Computed values

| Compound | Space group | System | Functional | Remark | Result | experiment |
|---|---|---|---|---|---|---|
| Ag2HgSnS3Se | Cm | P substituting for S (site 1 of 2), 1 in 12 | HSE03 | - | theoretical widest gap in the density of states around EF 0.467 eV; theoretical electronic gap between occupied and empty levels 0.467 eV; M_tot per cell 1 Bohr magnetons; largest single-site spin moment (m_max) 0.347 Bohr magnetons | - |
| Ga3Al4As7 | No. 44 | - | r2SCAN meta-GGA | - | theoretical widest gap in the density of states around EF 1.778 eV; theoretical electronic gap between occupied and empty levels 1.778 eV | - |
| WMo3Se5Te3 | Pm | neutral Se vacancy (site 3 of 5), 24-atom cell | r2SCAN meta-GGA | - | theoretical widest gap in the density of states around EF 0.236 eV; theoretical electronic gap between occupied and empty levels 0.236 eV | - |
| Ba2CN2I2 | C2/m | neutral C-on-I antisite, 28-atom cell | r²SCAN+D4 | - | theoretical widest gap in the density of states around EF 2.689 eV; theoretical electronic gap between occupied and empty levels 2.689 eV | - |
| TiSnPt2S8 | No. 156 | - | HSE06 hybrid DFT | - | theoretical widest gap in the density of states around EF 0.701 eV; theoretical electronic gap between occupied and empty levels 0.701 eV | - |
| ordered AgInS1.5Te0.5 | No. 5 | As_Te defect, 20% As-doped | HISS | doubtful | theoretical widest gap in the density of states around EF 1.032 eV; theoretical electronic gap between occupied and empty levels 1.032 eV | - |
| RbGeF2Cl | P21/m | neutral Rb vacancy, 40-atom cell | HSE06 hybrid DFT | - | theoretical widest gap in the density of states around EF 4.339 eV; theoretical electronic gap between occupied and empty levels 0.000 eV | - |
| BaLa2ZnO5 | I4/mcm | Pb substituting for Ba, 1 in 4 | GW (G0W0 from PBEsol) | doubtful: the step to a band edge, which was taken from another method's bands, may not hold here | theoretical widest gap in the density of states around EF 4.944 eV; theoretical electronic gap between occupied and empty levels 4.944 eV | BaLa2ZnO5 (I4/mcm): optical gap 4.7 eV (roughly, from a Tauc plot for an indirect gap, at an unstated temperature, by diffuse reflectance, on a powder) |
| α-cristobalite GeO2 | No. 92 | - | HSE06 hybrid DFT | - | theoretical widest gap in the density of states around EF 5.497 eV; theoretical electronic gap between occupied and empty levels 5.497 eV | GeO2 (rutile, P42/mnm): band gap 4.68 eV (10 K, optical absorption) |
| Zn2SnGeN4 | Pmn21 | P substituting for N (site 1 of 3), 1 in 16 | HSE06 hybrid DFT | - | theoretical widest gap in the density of states around EF 1.389 eV; theoretical electronic gap between occupied and empty levels 1.389 eV | - |
| Y3ScO6 | No. 148 | - | M06-SX | - | theoretical widest gap in the density of states around EF 6.361 eV; theoretical electronic gap between occupied and empty levels 6.361 eV | - |
| Li8N2Te | I41md | Br substituting for Te, 1 in 4 | r²SCAN+D4 | - | theoretical widest gap in the density of states around EF 1.614 eV; theoretical electronic gap between occupied and empty levels 0.000 eV | - |
| BaSi4O9 | No. 188 | W_Si defect (4-fold site), sublattice concentration 1/8 | HSE06 hybrid DFT | - | theoretical widest gap in the density of states around EF 2.669 eV; theoretical electronic gap between occupied and empty levels 2.515 eV; M_tot per cell 2 Bohr magnetons | - |
| TlFeF6 | No. 148 | Li_i^0 defect, 32-atom simulation cell | vdW-DF-cx | - | theoretical widest gap in the density of states around EF 0.738 eV; theoretical electronic gap between occupied and empty levels 0.000 eV | - |
| BaCa2P2 | No. 164 | - | r2SCAN meta-GGA | - | theoretical widest gap in the density of states around EF 1.813 eV; theoretical electronic gap between occupied and empty levels 1.813 eV | - |
| TiCl2 | - | ultrathin sheet | DFT-LDA | - | theoretical widest gap in the density of states around EF 0.989 eV; theoretical electronic gap between occupied and empty levels 0.989 eV | - |